crystal, symmetry, theory, remark, V/N [Å^3/atom], experiment
tetragonal Ga2Se2Te, I4_1md, SG4, -, 27.9, volume = 28.26 Å³/atom (diffraction)
Ir2Ni, I4/mmm, r²SCAN, -, 13.1, -
GeHfBr6, C2/m, rev-vdW-DF2, -, 30.9, -
monoclinic CaInO2Cl, C2/m, GGA-PBEsol, -, 18.0, -
monoclinic AgIBr2, C2/m, GGA-PBEsol, -, 29.9, -
LiNbSO, C2/m, MACE-MPA-0+D3(BJ) (machine-learned potential), -, 12.8, -
CuNiZn2Si, P2/m, r²SCAN, -, 13.3, -
TaVCdBr6, Cm, r2SCAN+D3(BJ), -, 25.4, -
orthorhombic Mg2TiCuZn2CdSi2, Amm2, PET-MAD-S 1.6 (machine-learned potential), -, 16.3, -
tetragonal SrWO4, I4_1/amd, GGA-PBEsol, -, 16.7, -
CsCl-type NpAs, Pm-3m, GGA-PBEsol, -, 20.2, NpAs (Fm-3m): volume = 24.67 Å³/atom (diffraction)
CaO2, C2/c, WC, -, 12.2, -
hexagonal Sc3NiGa3Ge2, P-62m, GGA-PBEsol, -, 16.4, -
monoclinic Hg2Zn2S3Se, Cm, MACE-MPA-0 (machine-learned potential), -, 24.4, -
orthorhombic Sc4NiPt3Pd4Zn2Cd2, Fmm2, GGA-PBEsol, -, 15.8, -
rhombohedral Cu2NiAu3Ag3In6, R3, GGA-PBEsol, -, 18.9, -
V2AgGa, P21/m, r2SCAN+D3(BJ), -, 14.4, -
AtCl3, Cmc21, HSE06+D3(BJ), doubtful: it relaxed to a cell whose proportions differ from the given one's by over 8%, 31.1, -
orthorhombic CoGa2, Fddd, MACE-MPA-0 (machine-learned potential), -, 14.1, -
orthorhombic GdPd2Si, Pnma, GGA-PBEsol, -, 17.3, -
rhombohedral CrB2, R-3m, GGA-PBEsol, -, 7.7, CrB2 (P6/mmm): volume = 7.82 Å³/atom (diffraction)
monoclinic Ga4Al2As3P3, C2, DFT-LDA, -, 21.2, -
cubic Rh4NiPt3Ge4, P-43m, HSE, -, 15.4, -
orthorhombic K2CuAgHf2S6, Amm2, HSE, -, 22.2, -